DFT-PBEsol predicts that cubic sodium selenoantimonate (I-43m, no. 217) (under 1.5 GPa pressure) (remark: doubtful) has an average high-frequency dielectric constant of 7.120 and a long-wavelength refractive index n_∞ averaged over polarisation directions of 2.668.

rVV10 gives rhombohedral C4Cl3CoO4Si (R3, no. 146) (uniaxial strain ∥ [11-20]: +1.5%, transverse dimensions constant) a m_e* of 3.74 mₑ.

vdW-DF2 predicts that monoclinic PtSe8Sn2Ti (P2/m, no. 10) has an atomic volume of 27 Å3/atom.

SOGGA predicts that cubic CoTa (Pm-3m, no. 221) (-2% biaxial strain parallel to (001)) (remark: not the ground state) has a calculated bandgap energy of 0.0 eV.

PET-OMat-S (machine-learned potential) gives tetragonal ordered CdSe0.5S0.25Te0.25 (I-42m, no. 121) a G_VRH of 14.91 GPa, a Young's modulus (Voigt–Reuss–Hill average) of 40.20 GPa, a single-crystal elastic constant C11 of 55.80 GPa, a single-crystal elastic constant C12 of 38.50 GPa, a single-crystal elastic constant C13 of 38.41 GPa and a single-crystal elastic constant C33 of 55.19 GPa.

hybrid DFT (HSE06) gives orthorhombic CdMnSSe (Pmm2, no. 25) (antiferromagnetic order between adjacent (010) planes) a calculated bandgap energy of 2.1 eV.

DFT (r2SCAN) predicts that Ag3AuCd2O8 (P-1) (-1.2% biaxial strain in the (010) plane) has a calculated bandgap energy of 1.0 eV.

TPSS predicts that orthorhombic CuO3Pt (Cmmm, no. 65) (remark: doubtful: it includes the strain energy of another functional's geometry) has a ΔH_f of -0.5 eV per atom.

r2SCAN+rVV10 gives tetragonal barium iron tantalate (P4/mmm, no. 123) (remark: not the ground state) a mean density of states in a window of roughly ±0.2 eV centred on E_F of 0.153 states/eV per atom, a spin polarization around the Fermi energy of -71.00 % and a max. atomic spin moment m_s of 3.978 μB.

DFT-PBEsol predicts that orthorhombic CFeY2 (Immm, no. 71) (antiferromagnetic order between adjacent (001) planes) has a R(589 nm) of 45.56 %, a refractive index at 589 nm of 2.006, an extinction coefficient k at 589 nm of 2.388, a refractive index at 193 nm of 1.406 and an extinction coefficient k at 193 nm of 1.412.

MACE-MPA-0 (machine-learned potential) gives TaNb6 (I4/mmm) (+2.4% biaxial strain in the (001) plane) an atomic volume of 19 Å3/atom.

DFT (r2SCAN) predicts that rhombohedral ordered InAs0.875Sb0.125 (R3, no. 146) (+3% uniaxial deformation along [11-20]) has an atomic volume of 27 Å3/atom.

PBEsol+D3(BJ) gives BeTe (F-43m) (+2.25% shear strain between [110] and [001]) a calculated smallest direct gap of 3.528 eV. Measurements on unstrained BeTe (F-43m) find a smallest direct gap of 4.1 eV (298 K).

rev-vdW-DF2 gives trigonal S4Te2Ti3 (P-3m1, no. 164) (-1.5% biaxial strain parallel to (0001)) a calculated bandgap energy of 0.0 eV.

DFT-PBEsol predicts that rhombohedral Cr3Hf2N7Ti2 (R3m, no. 160) (under 12 GPa pressure) has an atomic volume of 9 Å3/atom.

hybrid DFT (HSE06) predicts that Mg2ZnCdO4 (P1) (Cm order) (remark: doubtful: it includes the strain energy of another functional's geometry) has a configurational energy (C2/m ordering taken as zero) of 4.280 meV per atom.

GFN1-xTB (tight binding) gives fcc platinum a single-crystal elastic constant C11 of 197.9 GPa, a single-crystal elastic constant C12 of 190.9 GPa and a single-crystal elastic constant C44 of -22.99 GPa. Experimentally, Pt (Fm-3m) has a C11 of 346.7 GPa (fcc, 298 K), a C12 of 245.8 GPa (single crystal, 300 K, inelastic X-ray scattering) and a C44 of 77 GPa (fcc).

rVV10 gives trigonal Pt3S3Se5V (P3m1, no. 156) a K_0 of 50 GPa.

hybrid DFT (HSE06) predicts that tetragonal As2ILaO4 (P4/mmm, no. 123) (remark: doubtful: it includes the strain energy of another functional's geometry) has a ΔH_f of -1.6 eV per atom.

r2SCAN+rVV10 gives Pd6SbTe2 (I4mm) (+1% biaxial strain in the (001) plane, other dimensions held) a mean density of states in a window of roughly ±0.2 eV centred on E_F of 0.489 states/eV per atom, an elastic strain energy of 2.202 meV per atom and a mean in-plane stress σ_∥ (positive = tensile) of 2.061 GPa.

MACE-MPA-0 (machine-learned potential) gives orthorhombic Co5W (Cmmm, no. 65) a G_VRH of 125.9 GPa, a Young's modulus (Voigt–Reuss–Hill average) of 318.1 GPa, a polycrystalline Poisson's ratio ν (Hill average) of 0.263, a polycrystalline P-wave velocity of 5.800 km s⁻¹, a transverse wave speed c_T in a polycrystalline solid of 3.290 km s⁻¹ and a θ_D from elastic constants of 484.1 K.

AM05 gives monoclinic MgO4Sr (C2, no. 5) (+1% biaxial strain parallel to (100)) a hole effective mass m_h* harmonically averaged over directions of 1.893 mₑ.

DFT (r2SCAN) gives hexagonal Cu3V (P6_3/mmc, no. 194) a ΔH_f of 0.1 eV per atom.

MACE-MPA-0 (machine-learned potential) gives CoNiCu (P4/nmm) a frequency of the lowest Γ-point optical mode (negative values denote imaginary frequencies) of 101.5 cm-1.

DFT (r2SCAN) gives trigonal Fe2O (P-3m1, no. 164) a net spin moment of 2.3 μB per atom.

HSE12s predicts that orthorhombic O7TaY3 (Cmcm, no. 63) (shear strain of +6.75% between the [001] and [100] directions) has a calculated smallest direct gap of 5.276 eV.

DFT (LDA) gives Cs2KVI6 (Fm-3m) a net spin moment of 0.2 μB per atom.

DFT-PBEsol predicts that beta-silver gallium oxide (remark: doubtful: the gap is so narrow that the bands may be inverted) has a hole effective mass m_h* harmonically averaged over directions of 6.346 mₑ.

r2SCAN+D3(BJ) gives monoclinic C2H6Zn (P2_1/c, no. 14) an atomic volume of 9 Å3/atom.

DFT (r2SCAN) gives monoclinic AuInPd4 (C2/m, no. 12) (+0.8% biaxial strain parallel to (001)) a mean density of states in a window of roughly ±0.2 eV centred on E_F of 0.427 states/eV per atom, an elastic strain energy of 0.992 meV per atom and a mean in-plane stress σ_∥ (positive = tensile) of 1.300 GPa.

HSE06+D3(BJ) gives orthorhombic S6Te2W3Zr (Imm2, no. 44) (-1% uniaxial deformation along [001]) a mean density of states in a window of roughly ±0.4 eV centred on E_F of 0.238 states/eV per atom, an elastic strain energy of 1.233 meV per atom and a σ (uniaxial, tension positive) of -2.082 GPa.

DFT-PBEsol predicts that tetragonal HfInPt9Ti (I4/mmm, no. 139) (under 8 GPa pressure) has a mean density of states in a window of roughly ±0.4 eV centred on E_F of 0.384 states/eV per atom.